Calculated properties

compound  space group  system  theory  average volume per atom [Å^3/atom]  expt.
Mg2CdZnTe4  Cm  -  r2SCAN  32.8  -
half-Heusler TiNiSi  -  -  LDA  13.6  TiNiSi (Pnma): volume 13.19 Å³/atom (diffraction)
rhombohedral Ga2Al3PSb4  R3m  -  r2SCAN  27.3  -
zinc-blende ZnTe  -  uniaxially strained by +0.5% along [111]  r2SCAN  28.6  unstrained ZnTe (F-43m): volume 28.22 Å³/atom (diffraction)